| formula | symmetry | system | observed | method | result |
|---|---|---|---|---|---|
| BeI2 (beryllium diiodide) | Pna21, #33 | - | BeI2 (Ibam): volume 34.29 Å³/atom (diffraction) | r2SCAN meta-GGA | volume 34 Å³ per atom |
| VRuIr6 | Immm, #71 | - | - | r2SCAN meta-GGA | energy of formation -0.2 eV per atom |
| Pd3Bi2 | P-6m2, #187 | - | - | DFT-LDA | shear modulus 12 GPa; Young's modulus 36 GPa |
| CaZn2OS2 | P3m1, #156 | - | - | r2SCAN meta-GGA | shear modulus 34 GPa; Young's modulus 89 GPa |
| TiVO3 | R3c, #161 | - | - | r2SCAN+U | shear modulus 83 GPa; Young's modulus 217 GPa |
| Y3AlTe4Se2 | Cmc21, #36 | temperature: 900, bands: hse06, carriers: holes, doping: 19 | - | perturbation theory (r2SCAN) | electronic permittivity, as AMSET was given it 8.0 |
| AuCdIn | R-3m, #166 | - | - | r2SCAN, from the optical spectrum | plasma energy of the free electrons 7.66 eV |
| GaVO3 | P-1, #2 | temperature: 300 | - | HSE06 hybrid DFT | share of the heat-carrying phonons' scattering that is by four-phonon collisions at 300 K by the Boltzmann equation in HSE06 3.7 %; free path beyond which half of the heat is carried at 300 K by the Boltzmann equation in HSE06 67.0 nm |
| Ca4CrTiV2O12 | P-1 | - | - | r2SCAN+U | density 4.25 g/cm³; energy above competing phases 25 meV/atom |
| LiLaZnP2 | P3m1, #156 | temperature: 300 | - | Boltzmann equation in PET-MAD, on a structure that the potential relaxed and DFT didn't | share of the lattice thermal conductivity that is tunnelling between modes at 300 K by the Boltzmann equation in a learned potential 1.88 %; share of the heat-carrying phonons' scattering that is by four-phonon collisions at 300 K by the Boltzmann equation in a learned potential 9.2 %; free path beyond which half of the heat is carried at 300 K by the Boltzmann equation in a learned potential 47.8 nm; lattice thermal conductivity along a at 300 K by the Boltzmann equation in a learned potential 4.36 W/(m K); lattice thermal conductivity along b at 300 K by the Boltzmann equation in a learned potential 4.36 W/(m K); lattice thermal conductivity along c at 300 K by the Boltzmann equation in a learned potential 4.61 W/(m K) |
| BeIn6As4Se4 | P-42m, #111 | - | - | r2SCAN+rVV10 | density 5.40 g/cm³; energy above competing phases 10 meV/atom; cohesive energy 3.39 eV/atom |
| CrRh3O6 | R3, #146 | temperature: 300 | - | r2SCAN meta-GGA | share of the heat-carrying phonons' scattering that is by four-phonon collisions at 300 K by the Boltzmann equation in r2SCAN 2.0 %; free path beyond which half of the heat is carried at 300 K by the Boltzmann equation in r2SCAN 226.0 nm |
| Au3TiTa3O11 | R-3c, #167 | (10-14) slab | - | r2SCAN meta-GGA | surface energy 1.0 J/m² |
| Te4Se | P3121 | wavelength: 1000, thickness: 600, diameter: 5, bias: 1.2, gap: HSE06, bands: hse06 | - | AMSET (on HSE06's bands) | mobility of electrons in the photodiode 1046.2 cm²/(V s); mobility of holes in the photodiode 362.2 cm²/(V s) |
| MnFeIrSi | P4/nmm, #129 | - | - | r2SCAN meta-GGA | density 11.29 g/cm³; energy above competing phases 137 meV/atom; cohesive energy 5.32 eV/atom; states at Fermi level 0.50 per eV per atom |
| ordered ZnGeAs1.5P0.5 | C2, #5 | - | - | r2SCAN meta-GGA | lattice thermal conductivity in its best direction at 300 K by the Boltzmann equation in r2SCAN 19.68 W/(m K) |